Formula; Symmetry; Case; Method; Remark; Result; expt.
VCoSi; F-43m; (110) surface, 5.7 Å film; DFT-PBE; -; "average nearest-neighbour interatomic distance 2.277 Å; height difference between the highest and lowest nuclei in the film 3.748 Å; min. internuclear distance 2.257 Å"; -
FePd; P63/mmc; (10-10) surface, 9.3 Å film; DFT (LDA); -; "density of states N(E) averaged over approximately EF ± 0.2 eV 0.873 states/eV per atom; spin polarization P close to the Fermi level -63.89 %; largest local magnetic moment (spin contribution) 2.951 μB"; -
ferroelectric LiNbO3; R3c; -; MACE-MPA-0 (machine-learned potential); -; compression modulus 94 GPa; bulk modulus = 112 GPa
t-tellurium; -; -; PET-OMat-S+D3(BJ) (machine-learned potential); -; "second-order elastic constant C44 35.43 GPa; VRH Poisson's ratio 0.339"; C44 = 31 GPa, Poisson's ratio = 0.33 (hexagonal)
ReSe₄W; #8; nanosheet, 2 layers; PBE+SOC; -; work function Φ 4.15 eV; -
Fe₅Ni₃Pt₂; #123; -; r²SCAN+rVV10; -; "density of states N(E) averaged over approximately EF ± 0.4 eV 0.654 states/eV per atom; spin polarization P close to the Fermi level -54.42 %; largest local magnetic moment (spin contribution) 3.074 μB"; -
CuS₂ (copper disulphide); #205; neutral Cu vacancy defect (v_Cu), 24-atom cell, S-rich; SevenNet-l3i5 (machine-learned potential); -; formation enthalpy 0.61 eV; -
PdCd3; -; (111) film, about 7 Å thick, with Al for the outermost Cd; WC; -; work function Φ 4.53 eV; -
Al₂As₃Ga; #44; (1 0 0) facet, 4.1 Å film; HSE06@PBE; -; electron affinity (EA) 3.36 eV; -
GeSi4C4Sn; P3m1; -; GFN1-xTB (tight binding); -; density of states N(E) averaged over approximately EF ± 0.4 eV 0.092 states/eV per atom; -
MAX-phase CGaTa₂; -; (101̄0) facet, 8.0 Å film; DFT-PBEsol; -; theoretical bandgap energy 0.00 eV; -
Ba₂O₆TiZr; #225; neutral Zr self-interstitial (Zrᵢ), 30-atom cell; DFT (r2SCAN); -; largest local magnetic moment (spin contribution) 0.373 μB; -
InGa3N4; P-43m; -; GFN1-xTB (tight binding); -; compression modulus 93 GPa; -
CoHf₂Ni₃Si₄; #8; (0 1 0) facet, 7.4 Å film; DFT (r2SCAN); doubtful: the cells may differ in a second way, such as a distortion that only some of them made, so their differences needn't come from the stated change; work function Φ 4.56 eV; -
NbO₆Pb₂Ti; #123; neutral O self-interstitial (Oᵢ), 30-atom cell; DFT-PBE; doubtful: the average over energy may be far from the value at the Fermi level itself, and can even change the other way; density of states N(E) averaged over approximately EF ± 0.4 eV 0.117 states/eV per atom; -
MgO₂Zn; #166; (101̄0) facet, 4.4 Å film; DFT (LDA); -; electron affinity (EA) 3.15 eV; -
chalcopyrite CuInS2; I-42d; (110) surface, 3.9 Å film; DFT-PBE; -; "average nearest-neighbour interatomic distance 2.322 Å; height difference between the highest and lowest nuclei in the film 2.528 Å; min. internuclear distance 2.220 Å"; -
griceite (lithium fluoride); -; neutral F vacancy defect (v_F), 32-atom cell; DFT (LDA); -; "net spin magnetization integrated over the cell 1 μB; largest local magnetic moment (spin contribution) 0.114 μB"; -
Ba₃Ge₂Pb₇; #12; -; DFT (r2SCAN); doubtful: the cell and its end members may not have kept one structure; BaPb₃–BaGe₃ mixing energy (R3̄m endmembers as reference) 21.31 meV/atom; -
IrCu2Al3; Cmmm; neutral Ir vacancy, 24-atom cell; DFT-PBEsol; -; "average outward breathing displacement of the defect's nearest neighbours -0.112 Å; largest displacement of a host atom 0.157 Å"; -
Hg₂S₃SeZn₂; #156; neutral antisite Se on the Hg sublattice (Se_Hg) (next to 3 S and 1 Se), 32-atom cell, from the pure elements; DFT-PBEsol; doubtful; formation enthalpy 2.17 eV; -
InGaTe2; R-3m; neutral Te vacancy, 28-atom cell; DFT-PBEsol; -; "average outward breathing displacement of the defect's nearest neighbours 0.098 Å; largest displacement of a host atom 0.146 Å"; -
As₂GaIn₂Sb; #156; -; PBE+rVV10L; -; density of states N(E) averaged over approximately EF ± 0.4 eV 0.090 states/eV per atom; -
MgSiO₃ (magnesium metasilicate); #12; (1 0 0) facet, 6.3 Å film; rigid-ion Morse (force field); -; surface energy γ 0.86 J m⁻²; -
Co₂Fe₃Ni; #123; (1 1 0) facet, 6.0 Å film; DFT-PBEsol; -; "density of states N(E) averaged over approximately EF ± 0.2 eV 0.792 states/eV per atom; spin polarization P close to the Fermi level -50.91 %; largest local magnetic moment (spin contribution) 2.869 μB"; -
Se₄TeZn₅; #119; (1 0 0) facet, 6.1 Å film; DFT-PBEsol; -; surface energy γ 0.41 J m⁻²; -
SSeSn; #74; neutral antisite Se on the S sublattice (Se_S), 24-atom cell, from the pure elements; DFT (r2SCAN); -; formation enthalpy 0.14 eV; -
Bi₃SeTe₂; #156; neutral Bi vacancy defect (v_Bi) (site 2 of 6), 36-atom cell; PBE+D3(BJ); -; theoretical HOMO-LUMO gap 0.000 eV; -
CoPd; C2/m; (001) surface, 8.7 Å film; BLYP; doubtful: it includes the strain energy of another functional's geometry; surface energy γ 1.20 J m⁻²; -
β-trisilicon tetranitride; -; (0001) facet, 7.3 Å film; PET-OMAD-S+D3(BJ) (machine-learned potential); -; surface energy γ 3.21 J m⁻²; Si3N4 (phase not stated): mean surface energy = 1.8 J/m² (clean powder surface)
Co₄Ni₂Rh; #160; (112̄0) facet, 6.4 Å film; SevenNet-l3i5 (machine-learned potential); -; surface energy γ 2.55 J m⁻²; -
IrO₄Ru; #113; neutral antisite Ru on the Ir sublattice (Ru_Ir), 24-atom cell; TPSS; -; density of states N(E) averaged over approximately EF ± 0.4 eV 0.497 states/eV per atom; -